[PBEsol] ordered Cd₀.₅Zn₀.₅In₂O₄ [F-43m] (remark: doubtful): hole effective mass (harmonic mean over directions) = 3.711 m_0
[r2SCAN] L12 CuNi₃, at p = 4 GPa: avg. Fermi velocity vF = 3.569 10⁵ m/s, highest spin moment of any atom = 0.605 μB
[PBEsol] C15 ZrMo₂ [Fd-3m], +1.6% (001) biaxial strain, out-of-plane dimension fixed (remark: without LO-TO splitting): top zone-centre optical mode = 312 cm-1
[LDA] BiCoO₃ (bismuth cobaltite) [R3c], biaxial ε∥ = +2%, (0001) plane: mean atomic volume = 10.9 Å³ per atom
[r2SCAN] W3MoSi8 [Cmmm]: maximum distance from W to its first-shell neighbors = 2.615 Å
[PBE+D3(BJ)] LiOH [P4/nmm], -2.4% uniaxial strain along [110], other dimensions held (remark: without LO-TO splitting): top zone-centre optical mode = 3787 cm-1 [experiment: unstrained LiOH (P4/nmm): highest zone-centre phonon = 3678 cm⁻¹ (powder, infrared absorption)]
[PBEsol+D3(BJ)+SOC] vacancy-ordered double perovskite cesium tellurium iodide, shear strain of +1.2% between the [110] and [001] directions: theoretical E_gap = 0.83 eV [experiment: unstrained Cs2TeI6 (Fm-3m): optical gap = 1.59 eV (UV-vis reflectance)]
[PBEsol] Zn8S7Se [P3m1], at 5 GPa: hole effective mass (harmonic mean over directions) = 0.426 m_0
[SevenNet-l3i5 (machine-learned potential)] Ca₂SiCO₆ [R32], biaxial ε∥ = +1.2%, (0001) plane: mean atomic volume = 13.7 Å³ per atom
[B3PW91] w-boron nitride [P6₃mc], biaxial ε∥ = -0.75%, (0001) plane: theoretical E_gap = 6.97 eV [experiment: unstrained BN (phase not stated): band gap = 6.0 eV (indirect)]
[PBE] Sn2CGe [R3m], -0.5% biaxial strain in the (10-10) plane: lattice parameter c = 20.03 Å, mass per unit volume = 5.870 g/cc, mean distance to the closest neighbouring atom = 2.346 Å, shortest bond length from Ge to its first coordination sphere = 2.573 Å, maximum distance from Ge to its first-shell neighbors = 2.675 Å, out-of-plane strain normal to (10-10) = 0.399 %
[rigid-ion Morse (force field)] tetragonal rutile tin dioxide, [001] axis strained uniaxially by +0.8% (remark: without LO-TO splitting): top zone-centre optical mode = 856 cm-1 [experiment: unstrained SnO2 (rutile, P42/mnm): highest zone-centre phonon = 779.5 cm⁻¹ (powder, 80 K, Raman spectroscopy)]
[HSE06] GaAl2As3 [P3m1], on the lattice of GaAl2P3: theoretical smallest valence-to-conduction band gap at the same k-point = 2.608 eV
[PBE] monoclinic tungsten trioxide [P2₁/c], [100] axis strained uniaxially by +2%: mean atomic volume = 14.4 Å³ per atom [experiment: unstrained WO3 (P21/c): volume = 13.24 Å³/atom (diffraction)]
[PET-OMat-S (machine-learned potential)] As₄P₃Br₃, freestanding sheet, uniaxially strained by -1.2% along a shortest lattice vector: total energy per atom referenced to zero strain = 0.894 meV atom⁻¹, in-plane uniaxial stress (+ tensile, − compressive) = -0.534 N/m
[MACE-MPA-0+D3(BJ) (machine-learned potential)] MgTaNbO₆ [P4₂nm], biaxial ε∥ = +2.25%, (001) plane: total energy per atom referenced to zero strain = 11.09 meV atom⁻¹, mean in-plane stress σ∥ (positive = tensile) = 6.590 GPa
[SevenNet-0+D3(BJ) (machine-learned potential)] rhombohedral potassium niobate: Hill-averaged shear modulus GH = 29.88 GPa, Hill-averaged Young's modulus = 82.93 GPa, Poisson's ratio (Voigt–Reuss–Hill average) = 0.388, longitudinal sound velocity vl (polycrystalline) = 6.032 km s⁻¹, aggregate shear-wave velocity VS = 2.583 km s⁻¹, θD from elastic constants = 366.3 K
[PBE+D3(BJ)] ReSTe [P-6m2] (remark: without LO-TO splitting): top zone-centre optical mode = 368 cm-1
[HSE06] Al₂NP [P-4m2]: theoretical E_gap = 2.18 eV
[r2SCAN] LaScGa₂O₆ [I-42m] (remark: doubtful): hole effective mass (harmonic mean over directions) = 1.057 m_0
[PBE+U] Ag2Mn2TeO6 [C2/m]: ΔEf = -1.43 eV atom⁻¹
[PBE] Ta2O5 [Cmmm] (remark: without LO-TO splitting): top zone-centre optical mode = 830 cm-1
[rev-vdW-DF2] GaB₃N₂P₂ [Pmm2]: unit-cell edge length a = 3.044 Å, b-axis length = 6.820 Å, lattice parameter c = 5.362 Å, mass per unit volume = 2.866 g/cc, mean distance to the closest neighbouring atom = 1.619 Å
[PBE] NiAl₃ (nickel trialuminide) [Imm2]: electronic density of states near the Fermi level (within about 0.2 eV) = 0.393 states/eV per atom, avg. Fermi velocity vF = 7.000 10⁵ m/s, orientationally averaged unscreened plasma frequency = 6.693 eV, orientationally averaged ρλ figure of merit = 9.490 10⁻¹⁶ Ω m²
[PBEsol] Pt₄Pd [C2/m], biaxial ε∥ = +1%, (001) plane: maximum distance from Pt to its first-shell neighbors = 2.806 Å, out-of-plane strain normal to (001) = -1.277 %
[PBEsol] ordered ZnS₀.₇₅Se₀.₂₅ [P3m1], biaxial ε∥ = +0.5%, (11-20) plane: unit-cell edge length a = 3.846 Å, lattice parameter c = 12.63 Å, mass per unit volume = 4.502 g/cc, mean distance to the closest neighbouring atom = 2.340 Å, shortest bond length from S to its first coordination sphere = 2.323 Å, maximum distance from S to its first-shell neighbors = 2.345 Å
[PBE] ordered CoNiSi₀.₅Ge₀.₅ [P-6m2]: mean atomic volume = 11.3 Å³ per atom
[B3LYP] SrCaTi2O6 [I-42m], +1.5% shear strain between [100] and [001]: theoretical E_gap = 4.12 eV
[r2SCAN] half-Heusler YNiSb: Poisson's ratio (Voigt–Reuss–Hill average) = 0.243, longitudinal sound velocity vl (polycrystalline) = 5.045 km s⁻¹, aggregate shear-wave velocity VS = 2.939 km s⁻¹, θD from elastic constants = 350.9 K
[GFN1-xTB (tight binding)] ordered W₀.₅Mo₀.₅SSe [P-6m2], biaxial ε∥ = -1.5%, (0001) plane: mean atomic volume = 17.7 Å³ per atom
[LDA] LuNi2B2C [I4/mmm], +1.5% uniaxial strain along [110]: theoretical E_gap = 0.00 eV [experiment: unstrained LuNi2B2C (I4/mmm): band gap = 0 eV (a metal, no gap)]
[rev-vdW-DF2] Pb₂Bi₂Se₅ [P-3m1], biaxial ε∥ = -1%, (0001) plane: out-of-plane strain normal to (0001) = 1.115 %